Simulation summary

| crystal | space group | system | observed | method | remark | result |
|---|---|---|---|---|---|---|
| UBaSi2O8 | #63 | neutral interstitial O, 24-atom cell | - | DFT (r2SCAN) | doubtful | net spin moment of the cell 1.999 μB |
| frankdicksonite (BaF2) | - | - | bulk modulus = 57.8 GPa (frankdicksonite, single crystal, 298 K, adiabatic) | HISS | - | bulk modulus 61 GPa |
| Mg2CaN2 | #164 | N-site Ge, 1 in 18 | - | DFT-PBEsol | - | net spin moment of the cell 0.999 μB; largest spin moment on one atom 0.250 μB |
| FeSi2 | P4/mmm | Os substituting for Fe, 1 in 8 | - | r2SCAN+rVV10 | - | density of states within about 0.4 eV of the Fermi level 0.380 states/eV per atom |
| Ti2Fe3Pt4 | C2/m | (001) surface, 15.3 Å film | - | EAM (force field) | - | surface energy 2.48 J/m2 |
| LiCN4H2O | #2 | freestanding sheet, 1 layer | - | rVV10 | - | ionization potential 5.89 eV |
| HfO2 | - | film, in (100) orientation,, about 7 Å thick | - | DFT (r2SCAN) | - | electron affinity 1.78 eV |
| Ni5Co2Fe3 | #156 | - | - | DFT-PBEsol | - | density of states within about 0.4 eV of the Fermi level 1.294 states/eV per atom; spin polarisation near the Fermi level -34.69 %; largest spin moment on one atom 2.366 μB |
| Sn2PtIrMn2 | #115 | - | MnPt0.5Ir0.5Sn (alloy, cubic half-Heusler, F-43m): ordered moment = 3.17 μB (for Mn, 2 K, powder neutron diffraction) | WC | - | density of states within about 0.4 eV of the Fermi level 0.757 states/eV per atom; spin polarisation near the Fermi level -25.30 %; largest spin moment on one atom 3.664 μB |
| Ag3Au | #63 | (0 0 1) face, 4.7 Å film | - | EAM (force field) | - | surface energy 0.92 J/m2 |
| MoNb14Ta | #123 | - | - | r2SCAN+SOC | - | density of states within about 0.4 eV of the Fermi level 1.309 states/eV per atom |
| YGe | #62 | (1 0 0) face, 11.8 Å film | - | r2SCAN+rVV10 | - | work function 2.52 eV |